DFT results

PBE predicts that tetragonal Co2EuGe2 in I4/mmm, tetragonal has a density of 8.241 g/cm³, a mean distance to the nearest neighbour of 2.505 Å, a lattice constant a of 4.000 Å, a lattice constant c of 10.45 Å and a mean distance from the Co site to its 4 nearest neighbours of 2.343 Å. In the lab, it shows a = 4.035, c = 10.46 Å (CeAl2Ga2 type).
r2SCAN predicts that tetragonal Al3Mo in P4/mmm, tetragonal has a density of 4.723 g/cm³, a mean distance to the nearest neighbour of 2.747 Å, a lattice constant a of 2.747 Å, a lattice constant c of 8.242 Å and a mean distance from the Mo site to its 12 nearest neighbours of 2.781 Å.
rev-vdW-DF2 predicts that tetragonal O2SnZn in P4/nmm, tetragonal has a density of 5.936 g/cm³, a mean distance to the nearest neighbour of 2.079 Å, a lattice constant a of 3.887 Å, a lattice constant c of 8.004 Å and a mean distance from the Zn site to its 4 nearest neighbours of 2.020 Å.
r2SCAN predicts that monoclinic CN2NbW2 in Cm, monoclinic (Cm atomic arrangement with 44% mixed pairs) has a density of 12.36 g/cm³, a mean distance to the nearest neighbour of 2.046 Å, a lattice constant a of 10.36 Å, a lattice constant b of 5.747 Å, a lattice constant c of 5.232 Å and a β of the conventional cell of 120.2 °.
PBEsol gives hexagonal AsBr2KSr2 in P-6m2, hexagonal a density of 3.737 g/cm³, a mean distance to the nearest neighbour of 3.171 Å, a lattice constant a of 4.395 Å, a lattice constant c of 11.93 Å and a mean distance from the Br site to its 6 nearest neighbours of 3.310 Å.
PBEsol gives L12 Fe3Pd in Pm-3m a density of 9.211 g/cm³, a mean distance to the nearest neighbour of 2.594 Å, a lattice constant a of 3.669 Å and a mean distance from the Pd site to its 12 nearest neighbours of 2.594 Å. In the lab, Fe3Pd (Pm-3m) shows a = 3.818 Å (diffraction).
PBE+D3(BJ) gives hexagonal MoS2TaTe2 in P-6m2, hexagonal a density of 7.857 g/cm³, a mean distance to the nearest neighbour of 2.593 Å, a lattice constant a of 3.365 Å, a lattice constant c of 12.85 Å and a mean distance from the Ta site to its 6 nearest neighbours of 2.483 Å.
r2SCAN predicts that orthorhombic AsIn3P2 in Imm2, orthorhombic has a density of 5.005 g/cm³ and a mean distance to the nearest neighbour of 2.570 Å.
rVV10 gives AlB5Sb6 in P-62m a density of 4.377 g/cm³, a mean distance to the nearest neighbour of 2.215 Å, a lattice constant a of 6.727 Å, a lattice constant c of 7.856 Å and a mean distance from the Sb site to its first shell of neighbours of 2.196 Å.
PBE predicts that tetragonal Mn2PdZn in P4/mmm, tetragonal (remark: not the ground state) has a density of 7.970 g/cm³, a mean distance to the nearest neighbour of 2.661 Å, a lattice constant a of 3.103 Å, a lattice constant c of 6.095 Å and a mean distance from the Pd site to its 14 nearest neighbours of 2.860 Å.
PBE predicts that trigonal MoTaV in P3m1, trigonal has a density of 11.43 g/cm³, a mean distance to the nearest neighbour of 2.694 Å, a lattice constant a of 4.415 Å, a lattice constant c of 2.821 Å and a mean distance from the V site to its 8 nearest neighbours of 2.747 Å.
PBE predicts that orthorhombic Se2Sn3Te in Immm, orthorhombic has a density of 6.048 g/cm³, a mean distance to the nearest neighbour of 3.038 Å, a lattice constant a of 4.355 Å, a lattice constant b of 6.190 Å, a lattice constant c of 13.07 Å and a mean distance from the Sn site to its 6 nearest neighbours of 3.087 Å.
PBE gives orthorhombic As2BiMg6Sb in Aem2, orthorhombic a density of 3.808 g/cm³, a mean distance to the nearest neighbour of 2.739 Å, a lattice constant a of 9.157 Å, a lattice constant b of 9.073 Å and a lattice constant c of 13.15 Å.
PBEsol predicts that cubic ordered Ba0.5Ca0.5TiO3 in Fm-3m, cubic has a density of 5.087 g/cm³, a mean distance to the nearest neighbour of 2.123 Å, a lattice constant a of 7.841 Å and a mean distance from the Ca site to its 12 nearest neighbours of 2.772 Å.
PBE gives orthorhombic NbSi4Ta2V in Pmmm, orthorhombic a density of 8.435 g/cm³, a mean distance to the nearest neighbour of 2.554 Å, a lattice constant a of 3.489 Å, a lattice constant b of 4.614 Å, a lattice constant c of 7.559 Å and a mean distance from the Ta site to its 12 nearest neighbours of 2.816 Å.
rev-vdW-DF2 predicts that tetradymite-type Bi2SeTe2 has a density of 7.626 g/cm³, a mean distance to the nearest neighbour of 3.076 Å, a lattice constant a of 4.329 Å, a lattice constant c of 30.27 Å and a mean distance from the Bi site to its 6 nearest neighbours of 3.088 Å. Experiment gives it a density of 7.5 g/cm³ (kawazulite) and a = 4.28, c = 29.86 Å.